Computed values

B32 LiIn was studied in PBEsol, where its volume equals 19.5 Å3/atom. Experimentally, LiIn (Fd-3m) has a volume of 19.53 Å³/atom (diffraction).